First-principles data

Q: What does r2SCAN meta-GGA give for monoclinic GeSi11 (space group Cm, no. 8) (-2.4% equibiaxial strain in (001))?
A: The longest distance from Si to its first shell of neighbours is 2.375 Å and the strain normal to the (001) plane is 1.495 %.

Task: estimate the MACE-MPA-0 (machine-learned potential) result for monoclinic PtPdSi2 (platinum palladium silicide) (space group Cc, no. 9) (remark: without LO-TO splitting).
Answer: highest zone-center phonon 350 cm⁻¹

Q: What does rev-vdW-DF2 give for tetragonal MgCdSe2 (magnesium cadmium selenide) (space group P4mm, no. 99)?
A: The density of states within about 0.2 eV of the Fermi level is 0.145 states/eV per atom.

Task: estimate the PBE+U result for monoclinic Li5CoMn2O8 (lithium cobalt manganese oxide) (space group C2, no. 5).
Answer: volume 8.4 Å³ per atom

Q: What does MACE-MPA-0 (machine-learned potential) give for NbMoRuCo (space group Pmmm) (-2.4% biaxial strain in the (001) plane)?
A: The volume is 14.3 Å³ per atom.

Task: estimate the DFT (PBEsol) result for trigonal In2GaP3 (indium gallium phosphide) (space group P3m1, no. 156) (+0.75% strain applied along the [0001] axis).
Answer: lattice constant a 4.046 Å, lattice constant c 10.04 Å, density 4.579 g/cm³, mean distance to the nearest neighbour 2.451 Å, shortest distance from P to its first shell of neighbours 2.360 Å and longest distance from P to its first shell of neighbours 2.557 Å

Q: What does DFT (PBEsol) give for orthorhombic HfZr2N3 (hafnium zirconium nitride) (space group Immm, no. 71)?
A: The elastic Debye temperature is 601.4 K.

Task: estimate the rigid-ion Morse (force field) result for orthorhombic SnSiO4 (space group F222, no. 22) (-1% equibiaxial strain in (001)).
Answer: energy relative to the unstrained cell 0.809 meV/atom and mean in-plane stress, positive in tension -0.697 GPa

Q: What does DFT-LDA give for trigonal TiS2 (titanium disulphide) (space group P-3m1, no. 164) (-3% equibiaxial strain in (0001)) (remark: without LO-TO splitting)?
A: The highest zone-center phonon is 409 cm⁻¹.

Q: What does DFT (PBE) give for tetragonal BaYAs (barium yttrium arsenide) (space group I4/mmm, no. 139) (-1% equibiaxial strain in (110))?
A: The density of states within about 0.2 eV of the Fermi level is 1.020 states/eV per atom, the energy relative to the unstrained cell is 2.238 meV/atom and the mean in-plane stress, positive in tension is -1.249 GPa.

Q: What does DFT (PBE) give for Hg2SSe (space group R3m) (remark: doubtful)?
A: The formation energy is -0.16 eV per atom.

Q: What does r2SCAN+rVV10 give for CdCl2 (space group R-3m)?
A: The volume is 24.6 Å³ per atom.
In experiments on CdCl2 (R-3m), the volume is 24.94 Å³/atom (diffraction).

Task: estimate the DFT (PBEsol) result for hexagonal intermetallic Hf3Ti2Ga3 (space group P63/mcm, no. 193).
Answer: volume 17.7 Å³ per atom

Q: What does DFT (PBE) give for tetragonal ZnGeSi2N4 (space group I-4, no. 82) (at 3 GPa)?
A: The density of states within about 0.2 eV of the Fermi level is 0.083 states/eV per atom.

Q: What does SevenNet-0+D3(BJ) (machine-learned potential) give for monoclinic Bi4Se3Te3 (space group Pm, no. 6) (+1.5% biaxial (001) strain at constant perpendicular cell length)?
A: The energy relative to the unstrained cell is 4.486 meV/atom and the mean in-plane stress, positive in tension is 0.836 GPa.

Q: What does PBE+D3(BJ) give for rhombohedral RuBiO3 (ruthenium bismuth oxide) (space group R-3, no. 148)?
A: The largest spin moment on one atom is 0.647 μB.